First-principles data

Formula & Space group & System & Method & Result & experiment \\
\hline
Ru2IrAg & Pmm2 & -1% biaxial strain in the (001) plane & LDA & N(E) within ~0.4 eV of E$_{F}$ 1.119 states/eV per atom & - \\
NbWCr2N2 & P4/nmm & P4/nmm order with 0% unlike pairs & PBEsol & N(E) within ~0.4 eV of E$_{F}$ 0.478 states/eV per atom & - \\
ReVMo$_{2}$S$_{8}$ & Pmm2 & under biaxial strain of +1.2% in the (010) plane & PBE+D3(BJ) & N(E) within ~0.4 eV of E$_{F}$ 0.405 states/eV per atom; energy relative to the unstrained structure 3.108 meV atom⁻¹; mean in-plane stress (negative in compression) 2.644 GPa & - \\
tetragonal Zr$_{2}$CN & P4/mmm & - & PBEsol & N(E) within ~0.4 eV of E$_{F}$ 0.246 states/eV per atom; energy difference ΔE with respect to the R-3m ordered configuration -3.601 meV atom⁻¹ & - \\
trigonal Au$_{3}$Cu$_{3}$Sn$_{5}$Bi & P3m1 & - & LAK & N(E) within ~0.4 eV of E$_{F}$ 0.340 states/eV per atom & - \\
monoclinic TiV$_{2}$TaO$_{8}$ & Pm & on the lattice of TiNb2TaO8 & PBE & N(E) within ~0.4 eV of E$_{F}$ 0.311 states/eV per atom; degree of spin polarisation around E$_{F}$ 99.05 %; maximum local spin moment 1.448 μB & - \\
Fe6SnGe2Si3 & P3m1 & +2.4% uniaxial strain along [0001] & PBEsol & N(E) within ~0.4 eV of E$_{F}$ 0.851 states/eV per atom; degree of spin polarisation around E$_{F}$ -57.62 %; maximum local spin moment 1.250 μB; uniaxial stress (+ tensile, − compressive) 4.891 GPa & - \\
monoclinic Co$_{3}$Ni$_{2}$Si$_{10}$ & C2/m & +2% uniaxial strain along [010], other dimensions held & PBE & N(E) within ~0.4 eV of E$_{F}$ 0.234 states/eV per atom; energy relative to the unstrained structure 4.361 meV atom⁻¹; uniaxial stress (+ tensile, − compressive) 5.362 GPa & - \\
tetragonal SrFeO$_{2}$ & P4/mmm & spins ferromagnetic & r2SCAN & N(E) within ~0.4 eV of E$_{F}$ 0.316 states/eV per atom; degree of spin polarisation around E$_{F}$ -65.79 %; maximum local spin moment 3.092 μB & SrFeO2 (P4/mmm): ordered moment 3.6 μB (for Fe, at 10 K, by neutron diffraction, on a powder) \\
orthorhombic NbReS$_{2}$Te$_{2}$ & Pmn2$_{1}$ & +2.4% biaxial strain in the (001) plane, other dimensions held & LDA & N(E) within ~0.4 eV of E$_{F}$ 0.466 states/eV per atom; energy relative to the unstrained structure 15.65 meV atom⁻¹; mean in-plane stress (negative in compression) 4.749 GPa & - \\
Zn3O4 & Fd-3m & -1.2% biaxial strain in the (111) plane & PBEsol & N(E) within ~0.4 eV of E$_{F}$ 0.806 states/eV per atom; energy relative to the unstrained structure 2.622 meV atom⁻¹; mean in-plane stress (negative in compression) -3.123 GPa & - \\
SbBN2 & P3m1 & - & PBE+D2 & N(E) within ~0.4 eV of E$_{F}$ 0.189 states/eV per atom & - \\